Formula & Symmetry & experimental value & Theory & Volume [A^3/atom] \\
\hline
chalcopyrite AgInSe2 & I-42d & volume 27.00 Å³/atom (diffraction) & DFT-r2SCAN & 28.1 \\
L12 Fe$_3$Ge & - & Fe3Ge (P63/mmc): volume 12.21 Å³/atom (diffraction) & DFT-r2SCAN & 12.3 \\